{"compound": "Sb4GaVO10", "space_group": "Cm", "system": "(001) biaxial strain, ε = -0.8%", "method": "PBE", "maximum distance from V to its first-shell neighbors [Å]": 1.730, "εzz (z normal to the (001) plane) [%]": 0.190}
{"compound": "NbPt2S6", "space_group": "C2/m", "method": "vdW-DF-cx", "calculated band gap [eV]": 0.0}
{"compound": "anatase TiO2", "space_group": "I41/amd", "system": "-3% biaxial strain in the (110) plane, other dimensions held", "method": "GFN1-xTB (tight binding)", "remark": "without LO-TO splitting", "top zone-centre optical mode [cm⁻¹]": 617, "measured": "unstrained TiO2 (anatase, I41/amd): highest zone-centre phonon 639 cm⁻¹ (powder, Raman)"}
{"compound": "HfZrSnTe6", "space_group": "P3m1", "method": "LDA", "calculated band gap [eV]": 0.0}
{"compound": "GeScInSe4", "space_group": "I-4m2", "method": "PBE", "formation energy from the elements [eV/atom]": -0.7}
{"compound": "Bi4NO4Cl", "space_group": "C2/m", "method": "LDA", "formation energy from the elements [eV/atom]": -0.8}
{"compound": "TaWS4", "space_group": "P-6m2", "system": "(0001) biaxial strain, ε = +1%", "method": "r²SCAN", "density of electronic states g(E) within roughly 0.2 eV on either side of the Fermi level [states/eV per atom]": 0.379}
{"compound": "CdIn2Se4", "space_group": "P-42m", "method": "revTPSS", "calculated min. direct gap [eV]": 1.114, "measured": "smallest direct gap 1.65 eV (α, thermoreflectance)"}
{"compound": "alpha-Sn", "space_group": "Fd-3m", "method": "TPSS", "remark": "without LO-TO splitting", "top zone-centre optical mode [cm⁻¹]": 180, "measured": "Sn (diamond cubic (alpha-Sn), Fd-3m): highest zone-centre phonon 198 cm⁻¹ (film, 300 K, Raman spectroscopy)"}
{"compound": "RhCu", "space_group": "P-6m2", "method": "AM05", "remark": "doubtful", "magnetic moment [μB/atom]": 0.1}
{"compound": "YSc3O6", "space_group": "R3", "system": "[0001] axis strained uniaxially by +2.4%", "method": "PW91", "calculated band gap [eV]": 4.3}
{"compound": "Na2PdC2", "space_group": "P-3m1", "system": "-1.2% biaxial strain in the (0001) plane", "method": "PBEsol", "lowest zone-center optical phonon frequency (negative if imaginary) [cm⁻¹]": 89.97}
{"compound": "Ca2H2ClBr", "space_group": "P4mm", "system": "(001) biaxial strain, ε = -1%", "method": "PBE+D3(BJ)", "static εr": 9}
{"compound": "SnGe", "space_group": "F-43m", "method": "PBEsol", "remark": "without LO-TO splitting", "top zone-centre optical mode [cm⁻¹]": 227}
{"compound": "TiTaWN3", "space_group": "Pm", "method": "r²SCAN", "volume [Å^3/atom]": 10}
{"compound": "RuCoAl2", "space_group": "P21", "method": "PET-OMAD-S (machine-learned potential)", "volume [Å^3/atom]": 13}
{"compound": "TiRuIrAl", "space_group": "P4mm", "system": "[110] axis strained uniaxially by +2%", "method": "PBE", "calculated band gap [eV]": 0.0}
{"compound": "MgCu5S6", "space_group": "Cm", "method": "PET-OMat-S (machine-learned potential)", "remark": "without LO-TO splitting", "top zone-centre optical mode [cm⁻¹]": 349}
{"compound": "Li4GeCO6", "space_group": "C2", "system": "external pressure of 4 GPa", "method": "r²SCAN", "directional harmonic mean hole mass ⟨1/mh*⟩⁻¹ [m₀]": 1.942}
{"compound": "PbO", "system": "two-dimensional (2D) nanosheet, +2.4% in-plane uniaxial strain perpendicular to the shortest lattice vector", "method": "WC", "directional harmonic mean hole mass ⟨1/mh*⟩⁻¹ [m₀]": 1.528, "strain energy per atom [meV per atom]": 0.746, "uniaxial stress (tension positive) [N/m]": 0.360}
{"compound": "SiGeO4", "space_group": "Cmmm", "system": "+3% uniaxial strain along [001]", "method": "rigid-ion Morse (force field)", "volume [Å^3/atom]": 9}
{"compound": "HfSnO4", "space_group": "Cmmm", "system": "[100] axis strained uniaxially by +1.2%", "method": "PBEsol", "volume [Å^3/atom]": 12}
{"compound": "Mo6TlTe8", "space_group": "R-3", "method": "PET-OMat-S (machine-learned potential)", "volume [Å^3/atom]": 26}
{"compound": "MgZnO2", "space_group": "P3m1", "method": "HSE06@PBE", "calculated band gap [eV]": 4.2, "measured": "Mg0.5Zn0.5O (alloy): band gap 4.5 eV (film, metastable solid solution)"}
{"compound": "wurtzite CdSe", "method": "PET-MAD-S 1.6+D3(BJ) (machine-learned potential)", "lowest zone-center optical phonon frequency (negative if imaginary) [cm⁻¹]": 37.44}
{"compound": "Y2PdInSi4", "space_group": "P4/mmm", "method": "PBE", "lowest zone-center optical phonon frequency (negative if imaginary) [cm⁻¹]": -81.09}
{"compound": "Li2FeCoO4", "space_group": "I-4m2", "method": "r²SCAN", "remark": "doubtful: it includes the strain energy of another functional's geometry", "energy per atom referenced to the C2/m structure [meV per atom]": 99.06}
{"compound": "zinc blende AlN", "method": "r²SCAN", "calculated min. direct gap [eV]": 4.842, "measured": "AlN (F-43m): smallest direct gap 5.93 eV (film, spectroscopic ellipsometry)"}
{"compound": "KScO2", "space_group": "R-3m", "system": "-0.8% biaxial strain in the (0001) plane", "method": "PBE", "volume [Å^3/atom]": 14}
{"compound": "Ag4PdNiSn2", "space_group": "Pm", "method": "PW91", "density of electronic states g(E) within roughly 0.2 eV on either side of the Fermi level [states/eV per atom]": 0.431}
{"compound": "YSc3In3N7", "space_group": "R3m", "method": "PBEsol", "unit-cell edge length a [Å]": 3.274, "cell length c [Å]": 55.27, "crystallographic density Dx [g/cm³]": 6.469, "mean nearest-neighbour distance [Å]": 2.286}
{"compound": "Sr2TiPbO6", "space_group": "P4/mmm", "method": "LDA+U", "calculated band gap [eV]": 1.0}